DFT results

PBE+U gives pre-perovskite lead titanate (I4/m, tetragonal) ((001)-plane biaxial strain: +2.25%) a cell volume per atom of 16 A^3/atom. In experiments on unstrained PbTiO3 (I4/m), the volume is 14.65 Å³/atom (293 K, diffraction).
HSE06@PBE predicts that alpha-germanium monosulfide has a calculated smallest direct gap of 1.771 eV. Experiment gives GeS (Pnma) a smallest direct gap of 1.7 eV (single crystal, 20 K, photoreflectance).